Calculated properties

Sr2TiPbO6 (P4/mmm) / GGA-PBEsol / cell volume per atom 13.5 Å³ per atom
Hf2ZrCN2 (C2/m), C2/m order / GGA-PBE / cell volume per atom 12.1 Å³ per atom
BaZrO2Se (P4/mmm), at 5 GPa / GGA-PBEsol / cell volume per atom 18.4 Å³ per atom
Fe4Co3Pd (P4/mmm), P4/mmm order with 50% unlike pairs / LDA / cell volume per atom 10.5 Å³ per atom
V3As2Se3 (P-62m) / GGA-PBEsol / cell volume per atom 17.1 Å³ per atom
half-Heusler YNiBi / GGA-PBEsol / cell volume per atom 21.8 Å³ per atom
TaSbO5 (I4mm), at 6 GPa / GGA-PBE / cell volume per atom 17.9 Å³ per atom
CrNiAs (P-62m), under biaxial strain of -2.4% in the (0001) plane / GGA-PBE / cell volume per atom 13.1 Å³ per atom [observed: unstrained CrNiAs (P-62m): volume = 13.09 Å³/atom (diffraction)]
TiV3O8 (Cm) / PET-OMat-S (machine-learned potential) / cell volume per atom 12.1 Å³ per atom
Ag6STeI2 (C2), -2.25% axial strain in the [001] direction / GGA-PBE / cell volume per atom 26.8 Å³ per atom
Ba2LaSbO6 (R-3) / r²SCAN / cell volume per atom 16.2 Å³ per atom
TaI4 (P4/mcc) / r²SCAN / cell volume per atom 45.7 Å³ per atom
Ca2TiZrO6 (P4/mmm) / r²SCAN / cell volume per atom 12.7 Å³ per atom
VHfTaC3 (P-3m1), P-3m1-type order, 17% pairs of dissimilar atoms / PET-OMAD-S (machine-learned potential) / cell volume per atom 10.6 Å³ per atom
CdF2 (P42/mnm) / GGA-PBE / cell volume per atom 16.1 Å³ per atom [observed: CdF2 (Fm-3m): volume = 13.03 Å³/atom (diffraction)]
orthorhombic MgGeN2 (Pna2_1), +1% axial strain in the [010] direction / GGA-PBEsol / cell volume per atom 11.8 Å³ per atom
CdSn3S4 (P4mm), at 6 GPa / rev-vdW-DF2 / cell volume per atom 20.4 Å³ per atom
C15 SrAl2 / GGA-PBEsol / cell volume per atom 23.0 Å³ per atom
Nb4FeSi (P4/mcc) / GGA-PBEsol / cell volume per atom 15.8 Å³ per atom
ferroelectric LiTaO3 (R3c), under biaxial strain of -1.5% in the (0001) plane / PET-OMat-S (machine-learned potential) / cell volume per atom 10.6 Å³ per atom [observed: unstrained LiTaO3 (R3c): volume = 10.57 Å³/atom (293 K, diffraction)]
CuInSe2 (Pmn2_1), under biaxial strain of +1% in the (010) plane / SevenNet-l3i5 (machine-learned potential) / cell volume per atom 25.9 Å³ per atom [observed: unstrained CuInSe2 (I-42d): volume = 24.29 Å³/atom (diffraction)]
GaAlSe3 (R-3) / GGA-PBEsol / cell volume per atom 20.8 Å³ per atom
dhcp Al, input structure in space group P63/mmc / EAM (force field) / cell volume per atom 16.7 Å³ per atom [observed: Al (Fm-3m): volume = 16.60 Å³/atom (diffraction)]
WReO6 (Fm-3m) / CHGNet 0.3.0 (machine-learned potential) / cell volume per atom 14.1 Å³ per atom
Ba2OS (R-3m) / LDA / cell volume per atom 25.1 Å³ per atom
Ge3C2S2 (P3), +1% biaxial strain in the (0001) plane / GGA-PBEsol / cell volume per atom 19.2 Å³ per atom
AuNi (P4/nmm) / GGA-PBEsol / cell volume per atom 13.7 Å³ per atom
Ir3AgCu4Al8 (Cm), under biaxial strain of +0.5% in the (100) plane / GGA-PBE / cell volume per atom 15.3 Å³ per atom
MoPtS4 (P-6m2), -0.8% axial strain in the [11-20] direction / PBE+D3(BJ) / cell volume per atom 17.8 Å³ per atom
InSbSe2Te (R3m), +2% biaxial strain in the (0001) plane / PBEsol+D3(BJ) / cell volume per atom 26.0 Å³ per atom
CaPbSe2 (R-3m) / GGA-PBEsol / cell volume per atom 27.1 Å³ per atom
PbZnSnS4 (R3m) / PBE+D3(BJ) / cell volume per atom 25.2 Å³ per atom